Simulation summary

[DFT (PBEsol)] intermetallic CsNi3Sn5 in P6/mmm, compare: unasked: PBEsol equilibrium volume = 25.29 Å³/atom, E_f (PBEsol) = -0.251 eV atom⁻¹
[DFT (PBEsol)] CGaMo2 MAX phase, compare: mixture: PBEsol equilibrium volume = 13.01 Å³/atom, E_f (PBEsol) = -0.188 eV atom⁻¹
[DFT (PBEsol)] platinum gallium iodide Pt2GaI7 in I41, compare: mixture: PBEsol equilibrium volume = 38.83 Å³/atom, E_f (PBEsol) = -0.192 eV atom⁻¹
[DFT (PBEsol)] O30S20Si16Sn9 in C2, compare: mixture: PBEsol equilibrium volume = 19.89 Å³/atom, E_f (PBEsol) = -1.862 eV atom⁻¹
[DFT (PBEsol)] CeOs3B2 in P6/mmm, compare: mixture: PBEsol equilibrium volume = 13.22 Å³/atom, E_f (PBEsol) = -0.352 eV atom⁻¹
[DFT (PBEsol)] V4C2N in C2, compare: mixture: PBEsol equilibrium volume = 9.63 Å³/atom, E_f (PBEsol) = -0.821 eV atom⁻¹
[DFT (PBEsol)] Lu7Cr5O18 in P21/c, compare: mixture: PBEsol equilibrium volume = 10.80 Å³/atom, E_f (PBEsol) = -2.923 eV atom⁻¹, maximum local magnetic moment (PBEsol) = 2.23 μB
[DFT (PBEsol)] Na6O8Si2 in P1, compare: mixture: PBEsol equilibrium volume = 12.43 Å³/atom, E_f (PBEsol) = -2.019 eV atom⁻¹
[DFT (PBEsol)] lithium copper rhenium oxide Li2CuRe3O12 in P-1, compare: mixture: PBEsol equilibrium volume = 33.74 Å³/atom, E_f (PBEsol) = -1.688 eV atom⁻¹
[DFT (PBEsol)] lithium nickel gallium germanide Li4Ni3GaGe2 in R3m, compare: mixture: PBEsol equilibrium volume = 12.01 Å³/atom, E_f (PBEsol) = -0.394 eV atom⁻¹
[DFT (PBEsol)] lithium aluminum carbide LiAlC in Pnma, compare: mixture: PBEsol equilibrium volume = 9.97 Å³/atom, E_f (PBEsol) = -0.145 eV atom⁻¹
[DFT (PBEsol)] rhodium palladium arsenide RhPdAs in Pnma, compare: mixture: PBEsol equilibrium volume = 14.69 Å³/atom, E_f (PBEsol) = -0.479 eV atom⁻¹
[DFT (PBEsol)] sodium niobium selenide NaNbSe2 in P63/mmc, compare: elements: PBEsol equilibrium volume = 19.94 Å³/atom, E_f (PBEsol) = -1.056 eV atom⁻¹; vs measured: volume 20.10 Å³/atom (diffraction)